DFT-HSE06 gives the (100) surface of MgSbSe2I (space group C2/m) (6.6 Å film) an IP of 5.98 eV.
DFT-HSE06 predicts that a neutral Ga vacancy (12-fold site) in BaNi4Ga6 (space group P-6m2) (33-atom cell) has an electronic DOS in a window of about ±0.4 eV centered on the Fermi energy of 0.348 states/eV per atom.
r2SCAN+SOC gives a neutral Zn-on-Hf antisite in ScHfZn2 (space group P4/mmm) (32-atom cell, from the pure elements) (remark: doubtful: it includes the strain energy of another functional's geometry) a formation energy E_f of 0.55 eV.
HSE12s predicts that cubic TiBi (space group No. 198) has an electronic DOS in a window of about ±0.4 eV centered on the Fermi energy of 0.484 states/eV per atom.
DFT-PBEsol predicts that Te_Zn⁰ in trigonal CdZnTe₂ (space group No. 156) (36-atom cell, μ_i = μ_i(pure element)) has a formation energy E_f of 2.35 eV.
SevenNet-0 (machine-learned potential) predicts that a (101̄0)-oriented trigonal La₂YO₃ surface (space group No. 164) (12.1 Å thick film) has a surface energy per unit area of 0.84 J/m².
DFT-PBEsol predicts that a (110) slab of Ba₂ZnIn (with a thickness of about 14 Å) has a vacuum work function of 2.68 eV.
DFT-HSE06 gives tetragonal In₂PAs (space group No. 123) an electronic DOS in a window of about ±0.2 eV centered on the Fermi energy of 0.469 states/eV per atom and an average electron speed at the Fermi level of 7.015 10⁵ m/s.
DFT-r2SCAN gives Zr_Zn⁰ in orthorhombic ZrAgZnSn (space group No. 47) (32-atom supercell) an electronic DOS in a window of about ±0.4 eV centered on the Fermi energy of 0.374 states/eV per atom.
DFT-PBEsol predicts that cubic TiRuRhAl (space group No. 216) has a bulk elastic modulus of 228 GPa.
DFT-r2SCAN predicts that As_Ge (next to 2 Ge, 4 Hf and 3 Zr) in orthorhombic HfZrGe₂ (space group No. 26) (1 of 16 replaced) has an electronic DOS in a window of about ±0.4 eV centered on the Fermi energy of 0.309 states/eV per atom.
DFT-r2SCAN gives Al_Zn in antiperovskite Ni₃ZnC (1 of 8 replaced) a lattice parameter a of 3.733 Å, a mean distance between the dopant and its 12 nearest neighbours of 2.575 Å and a change in average atomic volume of 0.128 %.
PET-MAD-S 1.6 (machine-learned potential) gives cubic PdSbF₆ (space group No. 225) a bulk elastic modulus of 48 GPa.
DFT-PBEsol gives the (10-10) surface of Hf3RhPd2Al3 (space group P-62m) (6.2 Å film) a surface energy per unit area of 2.21 J/m².
DFT-r2SCAN gives a (112̄0)-oriented hexagonal Hf₂CBi surface (space group No. 194) (3.4 Å thick film) a nearest-neighbor distance averaged over all atoms of 2.380 Å, an extent of the slab's atomic coordinates along the surface normal of 3.450 Å and a minimum nearest-neighbour distance of 2.164 Å.
DFT (LDA) gives a (112̄0)-oriented rhombohedral Al₂PAs surface (space group No. 166) (5.4 Å thick film) a vacuum work function of 4.81 eV.
N12 gives a (110)-oriented monoclinic Sr₂P₂O₇ surface (space group No. 12) (17.0 Å thick film) an E_vac − E_CBM of 1.31 eV.
CHGNet 0.3.0 (machine-learned potential) gives hexagonal HfN (space group No. 194) a mean atomic volume of 11.7 Å³/atom. Experimentally, HfN (Fm-3m) has a volume of 11.53 Å³/atom (diffraction).
DFT-r2SCAN predicts that Hg_Ag in tetragonal RaAgSF (space group No. 129) (1 of 8 replaced) has a calculated max. energy gap near E_F of 0.705 eV and a calculated HOMO-LUMO energy gap ΔE_HL of 0.027 eV.
evGW0@r2SCAN predicts that a (110)-oriented monoclinic Rb₂Te₅ surface (space group No. 12) (6.7 Å thick film) has a calculated lowest direct bandgap of 2.814 eV.
DFT-r2SCAN predicts that rhombohedral SrSbO₃ (space group No. 146) has a directional harmonic mean hole mass ⟨1/m_h*⟩⁻¹ of 4.835 m₀ and a highest Gamma-point phonon wavenumber of the calculated cell of 688.2 cm⁻¹.
TASK predicts that β-RbCuC₂ has a calculated lowest direct bandgap of 2.743 eV.
SevenNet-l3i5 (machine-learned potential) gives tetragonal TaV₂W₃ (space group No. 123) a softest optical mode frequency at q = 0 (negative if unstable) of 69.01 cm⁻¹.
HISS gives a (112̄0)-oriented C40 VSi₂ surface (space group No. 180) (9.8 Å thick film) a vacuum work function of 4.48 eV. Measurements on VSi2 (P6222) find a work function of 3.2 eV (298 K).